formula & space group & case & method & remark & result & measured \\
\hline
lithium yttrium titanium oxide (LiYTi2O6) & R3, no. 146 & - & HSE06 & - & computed minimum vertical band gap 4.872 eV & - \\
BeS & P-3m1 & - & r²SCAN+D3(BJ) & - & computed minimum vertical band gap 5.221 eV & - \\
IOY & R-3m, no. 166 & (0001)-plane biaxial strain: +1.2% & r²SCAN+D3(BJ) & - & computed minimum vertical band gap 2.914 eV & - \\
lead bismuth sulfide (PbBi2S4) & R-3m, no. 166 & (0001)-plane biaxial strain: -1% & r²SCAN+rVV10 & - & computed minimum vertical band gap 1.107 eV & - \\
CI3F3Si & C2/m & - & HSE06+D3(BJ) & - & computed minimum vertical band gap 3.643 eV & - \\
magnesium cadmium mercury selenide (MgCdHgSe3) & C2221, no. 20 & - & MN12-SX & - & computed minimum vertical band gap 1.495 eV & - \\
ordered MgTiIrIn0.5Al0.5 & P-4m2, no. 115 & (001)-plane biaxial strain: +1% & GW (G₀W₀@PBEsol) & - & computed minimum vertical band gap 1.361 eV; median optical transition energy 2.942 eV & - \\
SnAsSe & Pnna & - & rev-vdW-DF2 & - & computed minimum vertical band gap 0.954 eV & - \\
ordered Al0.5Ga0.5S & Cm, no. 8 & in the AlGaSe2 lattice & r²SCAN0 & - & computed minimum vertical band gap 3.348 eV & - \\
AsInS & C2/m, no. 12 & - & LDA+SOC & - & computed minimum vertical band gap 1.192 eV & - \\
lithium bismuth oxide (Li3BiO4) & I-43m, no. 217 & in the Li3NbO4 lattice & DD-RSH-CAM & - & computed minimum vertical band gap 4.893 eV & - \\
titanium molybdenum tin sulfide (TiMoSnS6) & R3, no. 146 & - & HSE06 & - & computed minimum vertical band gap 0.614 eV & - \\
potassium lead cadmium telluride (K2PbCd2Te4) & C2/m, no. 12 & - & r²SCANh & - & computed minimum vertical band gap 2.173 eV & - \\
C22H2F10O2Se3 & P-1 & - & HSE06+D3(BJ) & doubtful: the cell isn't fully relaxed & computed minimum vertical band gap 2.491 eV; modulus of rigidity (Hill average) 2.44 GPa; Hill-averaged Young's modulus 6.65 GPa; ν_H 0.366; directionally averaged hole effective mass (harmonic mean) 7.490 m_0 & - \\
H4SeY2 & R-3m, no. 166 & in the La2SeH4 lattice & r2SCAN & - & computed minimum vertical band gap 1.873 eV & - \\
ordered PtS1.6Se0.4 & P-3m1, no. 164 & uniaxial [1-100] strain of +2% & HSE06+D3 & - & computed minimum vertical band gap 1.430 eV; E(ε) − E(0) 3.920 meV atom⁻¹; uniaxial stress (+ tensile, − compressive) 3.387 GPa & - \\
AlB3Ga2N6 & P-62m, no. 189 & - & HSE06+D3 & - & computed minimum vertical band gap 3.332 eV & - \\
ordered HgS0.5Se0.5 & P3m1, no. 156 & - & r²SCANh & - & computed minimum vertical band gap 0.196 eV & - \\
MoO3 & P63 & - & mTASK & - & computed minimum vertical band gap 3.317 eV & MoO3 (orthorhombic alpha-MoO3, Pnma): smallest direct gap 3.2 eV (nanostructure, diffuse reflectance spectroscopy) \\
molybdenum fluoride (MoF6) & Im-3m, no. 229 & at 6 GPa & HSE06+D3 & - & computed minimum vertical band gap 6.199 eV & - \\
ordered In0.5Al1.5S0.5Te2.5 & Cm, no. 8 & at 3 GPa & HSE06 & - & computed minimum vertical band gap 1.114 eV & - \\
Cl2Hg7O3 & Pbcm, no. 57 & - & DSH+SOC & - & computed minimum vertical band gap 2.206 eV & - \\
potassium rubidium magnesium phosphide (K3RbMgP2) & R3m, no. 160 & - & HSE06 & - & computed minimum vertical band gap 1.264 eV & - \\
ordered Si0.5Ge0.5 & I-4, no. 82 & - & HSE06 & - & computed minimum vertical band gap 1.854 eV; directionally averaged hole effective mass (harmonic mean) 0.168 m_0 & - \\